Computed values

| formula | symmetry | theory | cell volume per atom [Å3/atom] | measured |
|---|---|---|---|---|
| MAX-phase Ti2GeC | - | DFT (PBE) | 13.4 | - |
| alpha-Li2IrO3 | C2/m, no. 12 | B3LYP | 9.1 | - |
| chiolite (Na5Al3F14) | - | rev-vdW-DF2 | 11.8 | volume = 11.63 Å³/atom (diffraction) |
| barite-type PbSO4 | - | hybrid DFT (HSE06) | 13.8 | - |
| zincblende BAs | - | DFT (PBE) | 13.9 | volume = 13.63 Å³/atom (diffraction) |
| B4C | Cm, no. 8 | DFT (PBEsol) | 7.2 | - |
| rubidium gold chloride RbAuCl4 | C2/c, no. 15 | BEEF-vdW | 32.9 | volume = 29.33 Å³/atom (diffraction) |
| alamosite (PbSiO3) | - | AM05 | 15.3 | volume = 14.93 Å³/atom (diffraction) |
| plattnerite (PbO2) | - | BLYP | 15.5 | volume = 13.87 Å³/atom (diffraction) |
| RbBO2 | R-3c, no. 167 | r2SCAN+rVV10 | 15.6 | volume = 16.12 Å³/atom (293 K, diffraction) |
| Nowotny–Juza LiZnN | - | PBE0 | 9.6 | volume = 9.67 Å³/atom (diffraction) |
| lead manganese oxide Pb2MnO4 | P-42_1c, no. 114 | r2SCAN+U | 15.3 | volume = 14.98 Å³/atom (diffraction) |
| tetragonal TlS | I4/mcm, no. 140 | LAK | 28.8 | volume = 25.76 Å³/atom (diffraction) |
| alpha-MnAs | - | revTPSS | 15.4 | MnAs (Pnma): volume = 16.73 Å³/atom (diffraction) |
| titanium sulfide TiS3 | P2_1/m, no. 11 | DFT (LDA) | 17.2 | volume = 18.12 Å³/atom (293 K, diffraction) |
| TlSe-type TlInSe2 | - | HSEsol | 27.3 | volume = 27.90 Å³/atom (diffraction) |
| Ti4Ni2O | Fd-3m | PBE+D3 | 12.5 | volume = 12.98 Å³/atom (diffraction) |
| Ti5Si3 | P63/mcm | RPBE | 15.8 | volume = 15.57 Å³/atom (diffraction) |
| barium vanadium oxide Ba3V4O13 | C2/c, no. 15 | PBE+D3 | 16.9 | volume = 16.68 Å³/atom (diffraction) |
| Eu2O2(SO4) | C2/c | rVV10 | 12.8 | volume = 12.36 Å³/atom (diffraction) |
| BaAl4Se7 | Pc | rev-vdW-DF2 | 26.3 | volume = 25.32 Å³/atom (93 K, diffraction) |
| perovskite BaZrS3 | Pnma | BLYP | 26.5 | - |
| colquiriite-type LiSrAlF6 | - | revPBE+D3 | 13.2 | - |
| rhombohedral Bi2Te3 | R-3m, no. 166 | MS2 | 35.0 | volume = 33.87 Å³/atom (diffraction) |